DFT results

compound & symmetry & system & method & remark & result & lab value \\
\hline
barium aluminum sulfide & I422 & - & SG4 & - & static dielectric constant ε$_0$ 8.8 & - \\
ordered ScTe$_{0.5}$S$_{0.5}$ & R3m & - & PBEsol & without LO-TO splitting & ω$_{max}$(Γ) 349 cm^-1 & - \\
WMoCuAl$_9$ & P312 & - & PBEsol & - & wavenumber of the lowest-lying optical phonon at the Brillouin zone centre (negative if imaginary) 99.82 cm^-1 & - \\
BaSnN$_2$ & I-42d & - & AFQMC & - & cohesive energy E$_c$ 4.197 eV/atom & - \\
LaRh2B2C & I4/mmm & - & HSE06 & - & formation enthalpy -0.72 eV/atom & - \\
CaNiCuSi & P-6m2 & - & rev-vdW-DF2 & - & N(E) within ~0.2 eV of E$_F$ 0.483 states/eV per atom & - \\
SrPd$_2$Sn$_2$ & P-1 & - & PBEsol & - & calculated electronic band gap 0.00 eV & - \\
Ba$_2$PtAu & Amm2 & at a pressure of 6 GPa & r²SCAN & - & a 4.610 Å; cell parameter along the c axis 11.47 Å; density 9.856 g/cm3; average nearest-neighbor distance 3.064 Å; shortest Pt–X distance (X in the first shell) 2.932 Å; (V − V$_0$)/V$_0$ -10.94 % & - \\
Sn$_2$Pb$_3$Si$_3$ & Amm2 & - & r2SCAN+SOC & - & formation enthalpy 0.30 eV/atom & - \\
elemental gallium-III & - & - & HSE06 & - & calculated electronic band gap 0.00 eV & Ga (Cmce): band gap 0 eV (a metal, no gap) \\
InGeSb & P2$_1$3 & - & r²SCAN & without LO-TO splitting & ω$_{max}$(Γ) 184 cm^-1 & - \\
SrSn$_4$S$_5$ & Immm & - & PET-OMAD-S (machine-learned potential) & - & atomic volume 24.3 A^3/atom & - \\
CsK$_2$Au$_3$Bi$_2$ & R-3m & - & PBEsol & doubtful & static dielectric constant ε$_0$ 20.1 & - \\
magnesium metasilicate post-perovskite & - & uniaxially strained by -1% along [010] & r²SCAN & - & calculated electronic band gap 6.10 eV & unstrained MgSiO3 (enstatite, Pbca): band gap 8.8 eV (300 K, normal-incidence specular reflectance) \\
B2 TiRu & Pm-3m & - & PBEsol & - & bulk modulus 235 GPa & - \\
indium monoantimonide & - & uniaxially strained by +3.6% along [110] & SCAN & - & atomic volume 35.3 A^3/atom & unstrained InSb (F-43m): volume 34.12 Å³/atom (diffraction) \\